At the B3LYP+D3(BJ) level, monoclinic C2 Si1 Ti1 (No. 8) shows a calculated smallest direct gap of 2.153 eV.
At the GGA-PBEsol level, trigonal BaSi2 (P-3m1) shows a density of states within about 0.2 eV of the Fermi energy of 0.335 states/eV per atom and a ⟨vF⟩ of 5.512 10⁵ m/s.
At the LDA level, monoclinic S1 Sc4 Se1 Te4 (No. 12) shows a density of states within about 0.2 eV of the Fermi energy of 0.170 states/eV per atom.
At the LAK level, HfTi3Si4 (Pmn21) (Pmn21 order with 40% unlike pairs) (remark: doubtful: it includes the strain energy of another functional's geometry) shows an E_rel (reference: P21/m ordering, 30% unlike pairs) of -1.242 meV atom⁻¹.
At the WC level, rhombohedral Hg2 Mg3 S4 Se1 (No. 160) shows an electron effective mass of 0.10 m_e.
According to rVV10, Ge4SSe2Te (Pm) (Pm order with 67% unlike pairs) has a volume per atom of 25.6 Å³/atom.
At the PBE0@PBE level, an isolated sheet of Bi3 Sb1 Te6 shows an ionisation energy of 5.80 eV.
According to SevenNet-l3i5 (machine-learned potential), cubic zirconia (No. 225) has a volume per atom of 11.4 Å³/atom. Experimentally, it has a volume of 11.34 Å³/atom (diffraction).
At the GGA-PBE level, an isolated sheet of Mo1 Nb1 S4 (ε_biax = +1% in plane) shows an avg. NN distance rNN of 2.438 Å, a thickness between the outermost atoms of 3.104 Å, a shortest Nb nearest-neighbour distance of 2.464 Å and a maximum first-shell bond length around niobium of 2.488 Å.
According to LDA, cubic Hf1 Pt1 Si1 (No. 216) (at 16 GPa) has a volume per atom of 16.8 Å³/atom. In the lab, Hf1 Pt1 Si1 (Pnma) at ambient pressure shows a volume of 15.91 Å³/atom (diffraction).
At the PBE0 level, GeSiO4 (I-4) shows a calculated energy band gap of 7.45 eV.
According to WC, an isolated sheet of Cd2 Cl6 Zn1 (ε_biax = +1.2% in plane) has an energy relative to the unstrained structure of 1.631 meV atom⁻¹ and a mean in-plane stress (σxx + σyy)/2 (negative in compression) of 0.548 N/m.
According to r2SCAN+D3(BJ), Sn2GeSe6 (P-31m) (+1.2% biaxial strain in the (0001) plane) has an energy relative to the unstrained structure of 3.058 meV atom⁻¹ and a mean biaxial stress (tension positive) of 1.627 GPa.
At the HSEsol level, tetragonal Na1 Nd1 O2 (No. 141) (lattice parameters set to NaGdO2 values) shows a largest on-site spin moment of 2.825 μB.
At the PET-OMAD-S (machine-learned potential) level, rhombohedral La2 N1 P1 (No. 166) (-1% biaxial strain parallel to (0001)) shows a volume per atom of 22.1 Å³/atom.
At the GGA-PBE level, cubic Fe7 Ni1 (No. 229) shows a unit-cell edge length a of 5.719 Å, a crystal density of 7.983 g/cm^3, an avg. NN distance rNN of 2.476 Å, a shortest Fe nearest-neighbour distance of 2.476 Å and a maximum first-shell bond length around iron of 2.476 Å.
At the r2SCAN+rVV10 level, hexagonal Au3 Pd1 (No. 187) shows an elastic stiffness constant C13 of 127.2 GPa, an elastic stiffness constant C33 of 223.8 GPa, an elastic stiffness constant C44 of 22.06 GPa, a VRH Poisson's ratio of 0.411, a polycrystalline longitudinal sound velocity of 3.507 km/s and a polycrystalline shear wave velocity of 1.363 km/s.
According to GGA-PBE, MgGeO3 (Cm) (remark: without LO-TO splitting) has a highest optical phonon frequency at Γ of 762 cm⁻¹. Experimentally, MgGeO3 (R-3) has a highest zone-centre phonon of 722 cm⁻¹ (powder, Raman and infrared spectroscopy).
At the GGA-PBEsol level, cubic Zn3As2 (zinc arsenide) (No. 224) (lattice parameters set to Zn3P2 values) shows an avg. NN distance rNN of 2.434 Å and an average nearest-neighbor distance at the 6-coordinate As site of 2.434 Å.
According to GGA-PBEsol, CrVO4 (Cmmm) (-1% uniaxial strain along [001]) has a density of states within about 0.2 eV of the Fermi energy of 0.340 states/eV per atom, a spin polarisation near the Fermi level of 95.44 % and a largest on-site spin moment of 2.238 μB. Experimentally, unstrained CrVO4 (CrVO4 type, Cmcm) has an ordered moment of 2.1 μB (for Cr, neutron diffraction).
According to GGA-PBEsol, cubic Ga3 Ir4 Zr1 (No. 229) (lattice parameters set to Ir4AlGa3 values) has a calculated energy band gap of 0.00 eV.
At the GGA-PBEsol level, cubic Au5 Ca1 (No. 216) (-2% biaxial strain parallel to (111)) shows a calculated energy band gap of 0.00 eV. In experiments on unstrained Au5 Ca1 (AuBe5 type, F-43m), the band gap is 0 eV (a metal, no gap).
At the GGA-PBEsol level, orthorhombic Hf1 La1 N1 O2 (No. 24) shows a volume per atom of 13.7 Å³/atom.
At the PBE+D3(BJ) level, LaLuO3 (P3m1) (-1.2% biaxial strain in the (0001) plane) shows an energy relative to the unstrained structure of 3.591 meV atom⁻¹ and a mean biaxial stress (tension positive) of -3.347 GPa.
At the GW (G0W0@PBE) level, monoclinic Cs2 Se3 Si1 (No. 12) (+5.4% shear, axes [001] and [010]) shows a calculated energy band gap of 3.80 eV.
At the PET-OMat-S (machine-learned potential) level, CrB-type calcium monosilicide (at 4 GPa) shows a min. optical phonon freq. at Γ (imag. as negative) of 165.8 cm⁻¹.
At the SCAN level, monoclinic Hf1 Mg4 O8 Si1 (No. 12) (+2% strain along the [010] axis, no transverse cell relaxation) shows an energy relative to the unstrained structure of 3.054 meV atom⁻¹ and a uniaxial tensile stress (negative in compression) of 5.045 GPa.
At the HSE06@PBE level, hexagonal boron nitride shows a calculated smallest direct gap of 4.805 eV. When BN (hexagonal (h-BN), P63/mmc) is measured, the smallest direct gap is 6.45 eV (film, doped, 300 K, photocurrent excitation spectroscopy).
At the GGA-PBE level, CdZnSSe (P3m1) (+1% biaxial strain in the (0001) plane) shows an energy relative to the unstrained structure of 1.247 meV atom⁻¹ and a mean biaxial stress (tension positive) of 0.966 GPa.
At the LAK level, rhombohedral Al2 La1 O6 Y1 (No. 146) shows a mh* (harmonic average over directions) of 1.986 m_e.
According to GGA-PBE, tetragonal Fe1 Mn1 Ni6 (No. 123) has a total magnetic moment per atom of 1.24 Bohr magnetons per atom.
According to GGA-PBEsol, hexagonal Hf2 O6 Pb1 Sr1 (No. 187) has a volume per atom of 15.1 Å³/atom.